Computed values

We ran DFT-r2SCAN on WIr4Al5 (P4/mmm, No. 123) and found that its electronic DOS in a window of about ±0.2 eV centered on the Fermi energy is 0.386 states/eV per atom.
We ran r²SCAN+rVV10 on ordered PtSi0.75Ge0.25 (Pm, No. 6) (uniaxial [001] strain of -3%, laterally clamped) and found that its electronic DOS in a window of about ±0.2 eV centered on the Fermi energy is 0.215 states/eV per atom, its total energy per atom referenced to zero strain is 13.40 meV/atom and its uniaxial stress (+ tensile, − compressive) is -9.717 GPa.
We ran N12 on CuAgZn2 (Fm-3m) and found that its electronic DOS in a window of about ±0.2 eV centered on the Fermi energy is 0.242 states/eV per atom, its mean magnitude of the group velocity on the Fermi surface is 14.10 10⁵ m/s, its Hill-averaged shear modulus GH is 27.85 GPa, its Hill-averaged Young's modulus is 76.88 GPa, its C11 is 118.1 GPa and its C12 is 101.4 GPa.
When NbPt (P2/m, No. 10) is calculated with LDA (VWN), the electronic DOS in a window of about ±0.2 eV centered on the Fermi energy is 0.580 states/eV per atom.
We ran PBEsol+D3 on HgBiAs (R3m, No. 160) and found that its electronic DOS in a window of about ±0.2 eV centered on the Fermi energy is 0.303 states/eV per atom and its mean magnitude of the group velocity on the Fermi surface is 7.803 10⁵ m/s.
We ran GAM on TiVMo2O6 (R3, No. 146) (+2.4% (0001) biaxial strain) and found that its electronic DOS in a window of about ±0.2 eV centered on the Fermi energy is 0.473 states/eV per atom, its electron spin polarization in an energy window around EF is 72.17 % and its maximum atom-resolved spin moment is 1.668 μB.
When V2Co3 (I4/mmm, No. 139) is calculated with WC, the electronic DOS in a window of about ±0.2 eV centered on the Fermi energy is 1.005 states/eV per atom, the electron spin polarization in an energy window around EF is -20.41 % and the maximum atom-resolved spin moment is 1.181 μB.
We ran DFT-r2SCAN on La2Pt2Al (Immm, No. 71) and found that its electronic DOS in a window of about ±0.2 eV centered on the Fermi energy is 0.695 states/eV per atom.
When Ca2Rh2Hg (Immm, No. 71) is calculated with DFT-r2SCAN, the electronic DOS in a window of about ±0.2 eV centered on the Fermi energy is 0.593 states/eV per atom.
When Y2C electride (R-3m) (-0.8% biaxial strain in the (0001) plane) is calculated with DFT-PBEsol, the electronic DOS in a window of about ±0.2 eV centered on the Fermi energy is 0.914 states/eV per atom, the mean magnitude of the group velocity on the Fermi surface is 2.381 10⁵ m/s, the total energy per atom referenced to zero strain is 1.620 meV/atom and the average in-plane stress (tensile positive) is -1.520 GPa.
When FePt2Ni (P4/mmm, No. 123) is calculated with DFT-r2SCAN, the electronic DOS in a window of about ±0.2 eV centered on the Fermi energy is 0.563 states/eV per atom, the mean magnitude of the group velocity on the Fermi surface is 4.503 10⁵ m/s, the electron spin polarization in an energy window around EF is -55.43 % and the maximum atom-resolved spin moment is 3.497 μB.
When Pd2Cu3 (C2/m, No. 12) is calculated with DFT-r2SCAN, the electronic DOS in a window of about ±0.2 eV centered on the Fermi energy is 0.304 states/eV per atom, the Drude ħω_p (rms average over x, y and z) is 5.875 eV and the directionally averaged resistivity–mean free path product is 11.36 10⁻¹⁶ Ω m².
We ran DFT-r2SCAN on TaAg2Cu3 (P4mm, No. 99) (at 4 GPa) and found that its electronic DOS in a window of about ±0.2 eV centered on the Fermi energy is 0.483 states/eV per atom.
We ran DFT-r2SCAN on β-MoGe2 (applied [001]–[100] shear of +1.5%) and found that its electronic DOS in a window of about ±0.2 eV centered on the Fermi energy is 0.157 states/eV per atom, its mean magnitude of the group velocity on the Fermi surface is 4.240 10⁵ m/s, its total energy per atom referenced to zero strain is 1.740 meV/atom and its τ_shear is 2.434 GPa.
We ran DFT-r2SCAN on TaTiCrRu (P4mm, No. 99) and found that its electronic DOS in a window of about ±0.2 eV centered on the Fermi energy is 0.502 states/eV per atom, its mean magnitude of the group velocity on the Fermi surface is 4.552 10⁵ m/s, its electron spin polarization in an energy window around EF is -54.81 % and its maximum atom-resolved spin moment is 1.293 μB.
When HfZrTi2N2 (Pm, No. 6) is calculated with DFT-PBEsol, the electronic DOS in a window of about ±0.2 eV centered on the Fermi energy is 0.478 states/eV per atom, the Hill-averaged shear modulus GH is 102.4 GPa, the Hill-averaged Young's modulus is 262.5 GPa, the Drude ħω_p (rms average over x, y and z) is 3.676 eV, the directionally averaged resistivity–mean free path product is 14.18 10⁻¹⁶ Ω m² and the Poisson's ratio (Voigt–Reuss–Hill average) is 0.282.
We ran r²SCAN+SOC on ZrTi2CuN (P4/mmm, No. 123) and found that its electronic DOS in a window of about ±0.2 eV centered on the Fermi energy is 0.713 states/eV per atom.
As measured, NbN (hexagonal epsilon, P63/mmc) has a shear modulus of 201 GPa (ceramic, 300 K, ultrasonic measurements). As measured, NbN (hexagonal) has a Young's modulus of 480 GPa. We ran DFT-PBEsol on delta′-NbN (P6_3/mmc, No. 194) and found that its electronic DOS in a window of about ±0.2 eV centered on the Fermi energy is 0.204 states/eV per atom, its mean magnitude of the group velocity on the Fermi surface is 4.752 10⁵ m/s, its Hill-averaged shear modulus GH is 211.5 GPa, its Hill-averaged Young's modulus is 526.3 GPa, its C11 is 620.3 GPa and its C12 is 227.9 GPa.
When MnPd2 (orthorhombic, Pnma) is measured, the ordered moment is 4 μB (powder, for Mn, sample with 32 at% Mn, neutron diffraction). We ran r²SCAN+rVV10 on MnPd2 (C2/m, No. 12) (remark: not the ground state) and found that its electronic DOS in a window of about ±0.2 eV centered on the Fermi energy is 0.372 states/eV per atom, its electron spin polarization in an energy window around EF is -24.30 % and its maximum atom-resolved spin moment is 4.235 μB.
When Ba3AlO (Pm-3m, No. 221) (cell parameters taken from Ca3AlO) is calculated with DFT-PBEsol, the electronic DOS in a window of about ±0.2 eV centered on the Fermi energy is 0.771 states/eV per atom, the Drude ħω_p (rms average over x, y and z) is 5.119 eV and the directionally averaged resistivity–mean free path product is 10.78 10⁻¹⁶ Ω m².
When HfCuGa2 (P4/mmm, No. 123) is calculated with r²SCAN+D3(BJ)-ATM, the electronic DOS in a window of about ±0.2 eV centered on the Fermi energy is 0.297 states/eV per atom and the mean magnitude of the group velocity on the Fermi surface is 7.176 10⁵ m/s.
We ran DFT-PBEsol on W4PdSi5 (P4/mmm, No. 123) and found that its electronic DOS in a window of about ±0.2 eV centered on the Fermi energy is 0.686 states/eV per atom, its Hill-averaged shear modulus GH is 45.13 GPa, its Hill-averaged Young's modulus is 127.0 GPa, its C11 is 283.9 GPa, its C12 is 209.9 GPa and its C13 is 183.8 GPa.
We ran MS1 on 2H-TaS2 and found that its electronic DOS in a window of about ±0.2 eV centered on the Fermi energy is 0.758 states/eV per atom.
We ran DFT-r2SCAN on Ta2WSiC4 (P3m1, No. 156) (+0.8% (0001) biaxial strain) and found that its electronic DOS in a window of about ±0.2 eV centered on the Fermi energy is 0.471 states/eV per atom, its total energy per atom referenced to zero strain is 1.806 meV/atom and its average in-plane stress (tensile positive) is 2.607 GPa.
We ran DFT-PBEsol on HfAuAg2 (I4/mmm, No. 139) and found that its electronic DOS in a window of about ±0.2 eV centered on the Fermi energy is 0.525 states/eV per atom, its mean magnitude of the group velocity on the Fermi surface is 4.675 10⁵ m/s, its Hill-averaged shear modulus GH is 44.77 GPa, its Hill-averaged Young's modulus is 122.1 GPa, its C11 is 187.6 GPa and its C12 is 143.2 GPa.
We ran vdW-DF3-opt1 on TaAl3 (Pm-3m, No. 221) and found that its electronic DOS in a window of about ±0.2 eV centered on the Fermi energy is 0.556 states/eV per atom and its mean magnitude of the group velocity on the Fermi surface is 5.652 10⁵ m/s.
We ran DFT-PBEsol on Ba2Cu (I4/mmm) and found that its electronic DOS in a window of about ±0.2 eV centered on the Fermi energy is 0.810 states/eV per atom and its mean magnitude of the group velocity on the Fermi surface is 4.116 10⁵ m/s.
When Ga2AlAs3 (P-3m1) is calculated with DFT-HSE06, the electronic DOS in a window of about ±0.2 eV centered on the Fermi energy is 0.407 states/eV per atom.
We ran OFR2 on AuInSb (P3m1, No. 156) (remark: doubtful: it relaxed to a cell whose proportions differ from the given one's by over 8%) and found that its electronic DOS in a window of about ±0.2 eV centered on the Fermi energy is 0.525 states/eV per atom and its mean magnitude of the group velocity on the Fermi surface is 9.894 10⁵ m/s.
We ran DFT (LDA) on Sc2Zn (Cmcm, No. 63) and found that its electronic DOS in a window of about ±0.2 eV centered on the Fermi energy is 1.083 states/eV per atom.
We ran DFT-PBEsol on Mo3W2Ru (P4/mmm) (on the lattice of Ta3W2Ru) and found that its electronic DOS in a window of about ±0.2 eV centered on the Fermi energy is 1.006 states/eV per atom, its Drude ħω_p (rms average over x, y and z) is 4.593 eV, its Drude plasma frequency for light polarized in the basal plane is 4.808 eV, its ωp ∥ c is 4.130 eV, its directionally averaged resistivity–mean free path product is 9.212 10⁻¹⁶ Ω m² and its basal-plane ρλ is 8.075 10⁻¹⁶ Ω m².
We ran DFT-HSE06 on La4RuZn (Cmmm, No. 65) and found that its electronic DOS in a window of about ±0.2 eV centered on the Fermi energy is 1.200 states/eV per atom.